[r2SCAN meta-GGA] zinc metavanadate (R3): mean atomic volume = 10.8 A^3/atom; vs lab value: ZnV2O6 (C2): volume = 11.07 Å³/atom (diffraction)
[r2SCAN meta-GGA] Li2ZnW2N4 (P3m1): mean atomic volume = 9.6 A^3/atom
[DFT (PBEsol)] Mg2Ir3Zn (P63/mmc): mean atomic volume = 15.8 A^3/atom
[HSE06 hybrid DFT] CaFe2O4-type strontium yttrium oxide: mean atomic volume = 14.6 A^3/atom; vs lab value: volume = 14.58 Å³/atom (diffraction)
[r²SCAN+rVV10] KHgBi (P4/nmm): mean atomic volume = 33.4 A^3/atom
[r²SCAN+rVV10] CsBi2ClF6 (C2/m): mean atomic volume = 18.2 A^3/atom
[r²SCAN+U] CoGeF6 (R-3): mean atomic volume = 11.9 A^3/atom
[r2SCAN meta-GGA] LaCo2Ge2 (I4/mmm): mean atomic volume = 17.3 A^3/atom
[r2SCAN meta-GGA] IrAsSe (Pmn2_1): mean atomic volume = 18.4 A^3/atom
[r2SCAN meta-GGA] Li3NbS4 (Pm-3m): mean atomic volume = 15.6 A^3/atom
[r2SCAN meta-GGA] LiZn3 (Cmcm): mean atomic volume = 13.9 A^3/atom
[r²SCAN+rVV10] lead iodide (Pn-3m): mean atomic volume = 57.9 A^3/atom; vs lab value: PbI2 (R-3m): volume = 41.84 Å³/atom (diffraction)
[r²SCAN+rVV10] sodium antimonite (C2/c): mean atomic volume = 14.9 A^3/atom
[r²SCAN+rVV10] Rb2KAlCl6 (Fm-3m): mean atomic volume = 28.3 A^3/atom
[r2SCAN meta-GGA] Li2CdGe (F-43m): mean atomic volume = 16.7 A^3/atom
[r2SCAN meta-GGA] LiFe2Co2P12 (C2/m): mean atomic volume = 13.6 A^3/atom
[DFT (PBE)] PtCdIn (R-3m): mean atomic volume = 22.5 A^3/atom
[r2SCAN meta-GGA] simple cubic bismuth (Pm-3m): mean atomic volume = 34.4 A^3/atom; vs lab value: Bi (R-3m): volume = 35.07 Å³/atom (78 K, diffraction)
[r2SCAN meta-GGA] Ag4CuI4Br (I-4): mean atomic volume = 32.7 A^3/atom
[r²SCAN+rVV10] Ra2SrBr6 (I4/mmm): mean atomic volume = 37.9 A^3/atom
[r2SCAN meta-GGA] NiPtBe2 (Fm-3m): mean atomic volume = 10.1 A^3/atom
[r2SCAN meta-GGA] SrPt2P2 (I4/mmm): mean atomic volume = 17.9 A^3/atom
[r2SCAN meta-GGA] Cu3AsS4 (P-43m): mean atomic volume = 18.3 A^3/atom; vs lab value: Cu3AsS4 (Pmn21): volume = 18.46 Å³/atom (diffraction)
[r²SCAN+rVV10] Ca4Yb (P6_3/mmc): mean atomic volume = 41.4 A^3/atom
[r2SCAN meta-GGA] CaPdTl (P-62m): mean atomic volume = 23.1 A^3/atom
[DFT (PBE)] SrRuSi3 (I4mm): mean atomic volume = 18.4 A^3/atom
[r2SCAN meta-GGA] Tl2Sb (I4/mcm): mean atomic volume = 32.1 A^3/atom
[r²SCAN+rVV10] Rb2NaInF6 (Fm-3m): mean atomic volume = 15.9 A^3/atom
[vdW-DF-cx] bismuth arsenate (I4_1/amd): mean atomic volume = 14.3 A^3/atom; vs lab value: BiAsO4 (P21/c): volume = 13.35 Å³/atom (diffraction)
[r2SCAN meta-GGA] Ca2Pd2Si (Fdd2): mean atomic volume = 21.0 A^3/atom
[r2SCAN meta-GGA] LuMgF5 (P2_12_12_1): mean atomic volume = 11.2 A^3/atom
[r²SCAN+rVV10] BaSbTe3F (P4/nmm): mean atomic volume = 30.0 A^3/atom